DFT results

| formula | symmetry | system | functional | result | measured |
|---|---|---|---|---|---|
| Ga3 In2 Sb5 | Imm2 | under uniaxial strain of -1.2% in the [100] direction | r2SCAN meta-GGA | lattice constant a 4.403 Å; lattice constant b 22.34 Å; lattice constant c 6.322 Å; density 5.595 g/cm³; mean distance to the nearest neighbour 2.686 Å; shortest distance from Ga to its first shell of neighbours 2.654 Å | - |
| C5 Hf4 V1 | R-3m | - | GGA-PBE | formation energy -0.86 eV per atom | - |
| Cu1 S1 Te1 Zn1 | R3m | - | GGA-PBEsol | density of states within about 0.2 eV of the Fermi level 0.382 states/eV per atom; mean Fermi velocity 4.871 10⁵ m/s | - |
| Al3 Rh1 | Pm-3m | - | revTPSS | computed band gap 0.00 eV | - |
| Ga2 In2 P1 Sb3 | R3m | under uniaxial strain of +1.5% in the [11-20] direction | r2SCAN+D4 | uniaxial stress, positive in tension 1.030 GPa | - |
| PtAu | P4/mmm | - | PET-OMAD-S (machine-learned potential) | volume 15.9 Å³ per atom | - |
| Au1 In1 Sb2 | R3m | at the lattice parameters of InGaSb2 | RPBE+D3 | density of states within about 0.2 eV of the Fermi level 0.658 states/eV per atom; mean Fermi velocity 5.725 10⁵ m/s | - |
| rock salt titanium nitride | Fm-3m | - | DFT-LDA | volume 9.1 Å³ per atom | volume 9.49 Å³/atom (diffraction) |